We ran rev-vdW-DF2 on InYAl2N4 (P-42m, No. 111) and found that its harmonic mean of the directional hole effective masses is 1.366 m₀, its arithmetic mean of the Voigt and Reuss shear moduli is 54.62 GPa, its E_Hill is 145.8 GPa, its elastic constant C11 is 188.4 GPa and its elastic constant C12 is 122.9 GPa.
When Sn2Ge2SeTe3 (Cm, No. 8) (ε_[001] = -0.8%, uniaxial) is calculated with DFT-PBE (remark: doubtful), the harmonic mean of the directional hole effective masses is 0.169 m₀.
When beta-silicon nitride (P63/m, No. 176) ((0001)-plane biaxial strain: +2.25%, cell clamped out of plane) is calculated with DFT-PBEsol, the harmonic mean of the directional hole effective masses is 1.123 m₀.
We ran DFT-PBEsol on SnGeO4 (Pnc2, No. 30) (+1.5% biaxial strain parallel to (001)) and found that its harmonic mean of the directional hole effective masses is 1.892 m₀, its elastic strain energy is 5.005 meV atom⁻¹ and its mean in-plane stress σ∥ (positive = tensile) is 5.331 GPa.
When Al2AsSb (R3m, No. 160) is calculated with DFT-PBE, the harmonic mean of the directional hole effective masses is 0.182 m₀, the arithmetic mean of the Voigt and Reuss shear moduli is 33.03 GPa, the E_Hill is 82.83 GPa, the elastic constant C11 is 104.6 GPa and the elastic constant C12 is 33.30 GPa.
We ran DFT (LDA) on Sc2Se3 (R-3m) and found that its harmonic mean of the directional hole effective masses is 0.668 m₀.
We ran DFT-PBE on chrysoberyl (beryllium aluminate) (shear strain of +3.38% between the [001] and [100] directions) and found that its harmonic mean of the directional hole effective masses is 1.143 m₀, its elastic strain energy is 4.139 meV atom⁻¹ and its shear stress τ is 4.674 GPa.
When Rb6ClBr5 (C2/m, No. 12) (+1% biaxial strain parallel to (100)) is calculated with DFT-r2SCAN (remark: doubtful), the harmonic mean of the directional hole effective masses is 1.242 m₀.
When monoclinic sodium carbonate (-1% biaxial strain parallel to (010)) is calculated with DFT-PBEsol (remark: doubtful), the harmonic mean of the directional hole effective masses is 2.990 m₀.
When CuPt-ordered InGaP2 (+1.5% axial strain along [0001] at fixed cross-section) is calculated with PW91, the harmonic mean of the directional hole effective masses is 0.115 m₀, the elastic strain energy is 2.233 meV atom⁻¹ and the σ (uniaxial, tension positive) is 2.017 GPa.
When ScY2AlO6 (R3) is calculated with DFT-PBEsol (remark: doubtful), the harmonic mean of the directional hole effective masses is 1.832 m₀.
When InGaAlP3 (P3m1, No. 156) is calculated with revTPSS, the harmonic mean of the directional hole effective masses is 0.251 m₀.
We ran DFT-PBE on GaAl3P2Sb2 (P-4m2, No. 115) ((001)-plane biaxial strain: +3%, cell clamped out of plane) and found that its harmonic mean of the directional hole effective masses is 0.160 m₀, its elastic strain energy is 18.49 meV atom⁻¹ and its mean in-plane stress σ∥ (positive = tensile) is 3.774 GPa.
When InGaO3 (Cm, No. 8) (+3% axial strain along [001] at fixed cross-section) is calculated with DFT-PBEsol (remark: doubtful), the harmonic mean of the directional hole effective masses is 2.449 m₀.
When calomel (mercurous chloride) is calculated with DFT-r2SCAN, the harmonic mean of the directional hole effective masses is 1.230 m₀.
We ran DFT-r2SCAN on Tl2Y2S3O (Pm) and found that its harmonic mean of the directional hole effective masses is 0.453 m₀.
When La2GaAlO6 (R-3) is calculated with r2SCAN+rVV10 (remark: doubtful), the harmonic mean of the directional hole effective masses is 1.655 m₀.
In the lab, HfO2 (P21/c) shows a shear modulus of 109.2 GPa (powder, sonic resonance at room temperature). In the lab, HfO2 (phase not stated) shows a Poisson's ratio of 0.2. We ran DFT-r2SCAN on tetragonal hafnium oxide (remark: doubtful) and found that its harmonic mean of the directional hole effective masses is 1.267 m₀, its arithmetic mean of the Voigt and Reuss shear moduli is 64.43 GPa and its VRH Poisson's ratio is 0.355.
When CdHg5Te6 (C2) (+3% biaxial strain in the (001) plane, other dimensions held) is calculated with DFT-PBE, the harmonic mean of the directional hole effective masses is 0.697 m₀, the elastic strain energy is 5.810 meV atom⁻¹ and the mean in-plane stress σ∥ (positive = tensile) is 0.827 GPa.
When MgCd2ZnO4 (Pm) is calculated with DFT-PBEsol, the harmonic mean of the directional hole effective masses is 0.375 m₀.
When Si2C3 (I-4m2, No. 119) is calculated with DFT-r2SCAN, the harmonic mean of the directional hole effective masses is 0.565 m₀.
When rubidium aluminate (Fd-3m, No. 227) (+3% biaxial strain parallel to (110)) is calculated with DFT (LDA) (remark: doubtful), the harmonic mean of the directional hole effective masses is 1.432 m₀.
When Si3GeO8 (C2, No. 5) is calculated with WC, the harmonic mean of the directional hole effective masses is 2.343 m₀.
When GeZr2TiO8 (I-4, No. 82) (cell parameters taken from HfZr2TiO8) is calculated with WC, the harmonic mean of the directional hole effective masses is 2.148 m₀.